Calculated properties

Mg2PtIn (P4/mmm) / r²SCAN / cell volume per atom 18.9 Å^3/atom
Ga2Ta5C3 (No. 166) / r²SCAN / cell volume per atom 13.5 Å^3/atom
Er2Na3SbTe6 (No. 12) / r²SCAN+rVV10 / cell volume per atom 30.8 Å^3/atom
Ba2MgAs2 (Ibam) / r²SCAN+rVV10 / cell volume per atom 31.7 Å^3/atom
Zn7Ag5 (No. 12) / r²SCAN / cell volume per atom 15.4 Å^3/atom
NpTlRb2F8 (No. 119) / r²SCAN / cell volume per atom 19.0 Å^3/atom
Na3CdIn3Br8 (R-3m) / r²SCAN+rVV10 / cell volume per atom 31.5 Å^3/atom
Pd4Ti2HfAs4 (No. 6) / r²SCAN / cell volume per atom 17.1 Å^3/atom
Pu2UF8 (No. 12) / r²SCAN+U / cell volume per atom 18.3 Å^3/atom
Re2BiO6 (No. 15) / r²SCAN / cell volume per atom 12.2 Å^3/atom
C10H12ClNO (No. 2) / r²SCAN+rVV10 / cell volume per atom 9.2 Å^3/atom
Ga4MgLa5 (No. 123) / r²SCAN / cell volume per atom 27.8 Å^3/atom
Sr2NiPd4As3 (P-4m2) / r²SCAN / cell volume per atom 19.3 Å^3/atom
Al2InTi3 (No. 123) / r²SCAN / cell volume per atom 17.0 Å^3/atom
YPm3Tl4S8 (No. 166) / r²SCAN+rVV10 / cell volume per atom 26.9 Å^3/atom
AuPdHf (No. 12) / r²SCAN / cell volume per atom 17.6 Å^3/atom
GaAuBr5 (No. 15) / r²SCAN+rVV10 / cell volume per atom 31.1 Å^3/atom
La8As4PSe3 (No. 166) / r²SCAN+rVV10 / cell volume per atom 28.7 Å^3/atom
Cu2AgCl6 (No. 2) / r²SCAN+U+rVV10 / cell volume per atom 22.2 Å^3/atom
Ba2CuMgMo2F14 (C2/c) / r²SCAN+U / cell volume per atom 13.8 Å^3/atom
Ba2ScOsO6 (Fm-3m) / r²SCAN / cell volume per atom 13.6 Å^3/atom
La4AlGe (F-43m) / r²SCAN / cell volume per atom 31.6 Å^3/atom
SnCoLa (No. 12) / r²SCAN / cell volume per atom 23.4 Å^3/atom
AuSc3C2 (No. 194) / r²SCAN / cell volume per atom 15.6 Å^3/atom
PdGe2 (No. 58) / r²SCAN / cell volume per atom 17.6 Å^3/atom
AuPd2Ca6N (No. 14) / r²SCAN / cell volume per atom 25.0 Å^3/atom
RhIrBi6 (C2/m) / r²SCAN+rVV10 / cell volume per atom 28.2 Å^3/atom
Li8GdO6 (R-3) / r²SCAN / cell volume per atom 9.6 Å^3/atom
Fe5MnTa2B2 (No. 127) / r²SCAN / cell volume per atom 10.9 Å^3/atom
C5H9N2O8Sm (C2221) / r²SCAN+rVV10 / cell volume per atom 10.6 Å^3/atom [measured: volume 10.86 Å³/atom (293 K, diffraction)]
La3Mg2Zn9 (Immm) / r²SCAN / cell volume per atom 20.3 Å^3/atom
Zr2HfSe6 (No. 164) / r²SCAN+rVV10 / cell volume per atom 25.5 Å^3/atom